DFT results

Calculations on trigonal TiV2Si2C5 in #156 with PET-MAD-S 1.6 (machine-learned potential) yield a volume of 11 Å³ per atom. With PBEsol, we obtain for tetragonal CdPbP2 in #122 (remark: without LO-TO splitting) a top zone-centre optical mode of 306 cm-1. Calculations on rhombohedral TaHfC2 in #160 with optB86b-vdW yield a volume of 12 Å³ per atom. With PBEsol, we obtain for orthorhombic NbVFe in #74 (biaxial ε_∥ = +1.2%, (010) plane) a density of electronic states g(E) within roughly 0.2 eV on either side of the Fermi level of 1.389 states/eV per atom, a strain-induced change in total energy of 4.990 meV per atom and a mean in-plane stress σ_∥ (positive = tensile) of 4.659 GPa. Calculations on tetragonal HfTa2WO10 in #99 with HSE06 yield a lowest zone-center optical phonon frequency (negative if imaginary) of 52.87 cm-1. Calculations on Kr in P63/mmc with vdW-DF3-opt1 yield a lowest zone-center optical phonon frequency (negative if imaginary) of 27.69 cm-1. Calculations on ZnCd3Te3S in Cm with r²SCAN yield a CBM effective mass of 0.11 m_0. Calculations on trigonal SrMg2N2 in #164 with LDA yield a volume of 14 Å³ per atom. As measured, GaN (P63mc) has a highest zone-centre phonon of 692 cm⁻¹ (300 K, inelastic x-ray scattering). With GFN1-xTB (tight binding), we obtain for wurtzite GaN in P63mc (remark: without LO-TO splitting) a top zone-centre optical mode of 461 cm-1. With rVV10, we obtain for Ti3S2Te4 in P3m1 (at 6 GPa) a theoretical E_gap of 0.0 eV. With HSE06, we obtain for Hf2TiCoV4Ge4 in Amm2 (at 5 GPa) a volume of 15 Å³ per atom. Calculations on rhombohedral CsNa2InCl6 in #146 with r²SCAN (remark: without LO-TO splitting) yield a top zone-centre optical mode of 271 cm-1. Calculations on rhombohedral Mg2YNbO6 in #146 with SevenNet-0 (machine-learned potential) yield a lowest zone-center optical phonon frequency (negative if imaginary) of 158.1 cm-1. With HSE06, we obtain for tetragonal Ti3Zn2Si in #123 (in the unit cell of Ti3Zn2Ga) a density of electronic states g(E) within roughly 0.2 eV on either side of the Fermi level of 0.650 states/eV per atom. Calculations on cubic Ba2Sb in #225 (in the unit cell of Ba2As) with rev-vdW-DF2 yield a density of electronic states g(E) within roughly 0.2 eV on either side of the Fermi level of 0.825 states/eV per atom and a mean Fermi velocity ⟨v_F⟩ of 3.244 10⁵ m/s. With PET-MAD-S 1.6 (machine-learned potential), we obtain for hexagonal MgRh6Si4 in #187 (remark: without LO-TO splitting) a top zone-centre optical mode of 424 cm-1. Calculations on monoclinic BaSr3Cu4Sb4 in #12 with BLYP yield a ΔE_f of -0.8 eV/atom. With MS1, we obtain for rhombohedral MgCN2 in #166 (-2% [11-20] uniaxial strain) a strain-induced change in total energy of 2.180 meV per atom and a uniaxial stress σ (positive in tension) of -2.790 GPa. Calculations on tetragonal KNaCdTe2 in #119 (in the unit cell of KNaHgTe2) with r²SCAN yield a theoretical E_gap of 1.5 eV. With LDA, we obtain for orthorhombic GaAl4PAs4 in #44 a lowest zone-center optical phonon frequency (negative if imaginary) of 74.64 cm-1. With HSE06, we obtain for Sc2Se2Te in Immm a volume of 27 Å³ per atom. Calculations on tetragonal BaSrSn in #129 with PET-OMat-S (machine-learned potential) yield a bulk modulus K of 20 GPa. With r2SCAN+rVV10, we obtain for cubic Be4Te3O in #215 a volume of 18 Å³ per atom. Measurements on unstrained C (diamond, Fd-3m) find a smallest direct gap of 7.3 eV (Γ25'v to Γ15c). With HSE06, we obtain for cubic diamond (C) (+1.2% [111] uniaxial strain) a theoretical minimum direct band gap of 6.692 eV.